Simulation summary

Crystal	Symmetry	System	experimental value	Theory	Remark	Result
ScPbSbBr2	P-6m2	-	-	rVV10	-	electron effective mass 0.32 m₀
LiVNBr	P-6m2	at 6 GPa	-	r²SCAN	-	magnetic moment 0.25 μ_B/atom
NbMo5	Cmmm	-	-	PBEsol	-	density of states within about 0.2 eV of the Fermi energy 0.547 states/eV per atom
TiCl3	-	sheet	-	PBEsol	-	E_vac − EF 5.10 eV
Cu2InGaO4	C2/m	-	-	PBEsol	-	volume per atom 12.3 Å³ per atom
Sr6CN2Se	P4/mmm	-	-	r²SCAN	without LO-TO splitting	highest phonon wavenumber at q = 0 (without LO–TO splitting) 471 cm-1
In3Al2PSb4	R3m	-	-	MACE-MPA-0 (machine-learned potential)	without LO-TO splitting	highest phonon wavenumber at q = 0 (without LO–TO splitting) 389 cm-1
Ga2NAs	P3m1	-	-	PET-OMat-S (machine-learned potential)	-	volume per atom 17.3 Å³ per atom
CdMnTe2	R3m	-	-	r²SCAN	not the ground state	magnetic moment 1.25 μ_B/atom
Pb2SSe	C2/m	-	-	PW91	doubtful	electron effective mass 0.15 m₀
AlSb	F-43m	-	bulk modulus 58.17 GPa	PBEsol	-	bulk modulus 54 GPa
D019 Ti3Ga	-	+1.5% equibiaxial strain in (0001)	unstrained Ti3Ga (P63/mmc): volume 16.54 Å³/atom (diffraction)	PBE	-	volume per atom 16.7 Å³ per atom
Mg2SbBr	P-6m2	-	-	PET-OMat-S (machine-learned potential)	-	bulk modulus 33 GPa
GaInAsBi	Pmm2	-	-	BLYP	doubtful	density of states within about 0.2 eV of the Fermi energy 0.080 states/eV per atom
KLaHf2O6	P4/mmm	at 3 GPa	-	MACE-MPA-0+D3(BJ) (machine-learned potential)	-	lowest optical-branch frequency at the BZ center (negative for an imaginary mode) -41.30 cm-1
D022 NbPd3	-	-	-	PBEsol	-	density of states within about 0.2 eV of the Fermi energy 0.476 states/eV per atom; ⟨vF⟩ 4.516 10⁵ m/s
Cu2TaNbO6	R3	-	-	MACE-MPA-0 (machine-learned potential)	-	volume per atom 11.5 Å³ per atom
NbP	I41md	under uniaxial strain of +3% in the [001] direction	unstrained NbP (non-centrosymmetric tetragonal, I41md): band gap 0 eV (metallic, no gap)	HSE06	-	calculated band gap 0.00 eV
Sr2Lu2MnO6	Cmce	-	-	r²SCAN	-	highest spin magnetic moment among all atomic sites 4.150 μB
β-NaFeO2-type ZnGeN2	-	-1% equibiaxial strain in (001)	ZnGeN2 (Pna21): a = 5.45 Å (powder, neutron diffraction, on the paper's own axes)	PBE	-	lattice parameter a 5.455 Å; unit-cell parameter b 6.431 Å; lattice constant c 5.273 Å; crystallographic density Dx 5.961 g/cm³; avg. NN distance rNN 1.909 Å; shortest Zn–neighbor distance in the first coordination shell 2.034 Å
Na2SnCSiO7	P21/m	-	-	HSE06@PBE	-	calculated band gap 5.15 eV
Re4Se3Te5	P3m1	-	-	LDA	-	magnetic moment 0.00 μ_B/atom
Si-III	-	-	-	LDA	-	lowest optical-branch frequency at the BZ center (negative for an imaginary mode) 159.7 cm-1
Si2CGe	P-4m2	+2% equibiaxial strain in (001)	-	GFN1-xTB (tight binding)	-	lowest optical-branch frequency at the BZ center (negative for an imaginary mode) 156.2 cm-1
Al2SeS	P-6m2	+4.5% equibiaxial strain in (0001)	-	LDA	-	orientationally averaged effective hole mass (harmonic average) 0.410 m₀
TiHfC2	R3m	-	-	PBE	-	crystallographic density Dx 7.069 g/cm³; avg. NN distance rNN 2.078 Å; lattice parameter a 3.472 Å; lattice constant c 16.91 Å; average nearest-neighbor distance at the 4-coordinate Hf site 2.164 Å
Sn3GeSi2N8	Pm	under uniaxial strain of +1% in the [001] direction	-	PBE	-	electron effective mass 0.23 m₀
ScInGaAlO6	R3	+3% equibiaxial strain in (0001)	-	PBE	-	lattice parameter a 5.373 Å; lattice constant c 13.46 Å; crystallographic density Dx 5.219 g/cm³; avg. NN distance rNN 1.997 Å; shortest Sc–neighbor distance in the first coordination shell 2.127 Å; maximum distance from Sc to its first-shell neighbors 2.208 Å
Pd	Fm-3m	-	bulk modulus 182 GPa (293 K)	MACE-MPA-0 (machine-learned potential)	-	bulk modulus 141 GPa
MnPS3	C2/m	+2.25% uniaxial strain along [010], other dimensions held	-	LDA	-	magnetic moment 0.00 μ_B/atom
MnFeCo2Ni4	Pmm2	under uniaxial strain of +3.6% in the [001] direction	-	MEAM (force field)	-	ΔE vs. the undeformed cell 7.268 meV/atom; σ_uniaxial (tensile > 0) 5.836 GPa
CdSnSeTe	R3m	-	-	PBE	-	enthalpy of formation -0.40 eV atom⁻¹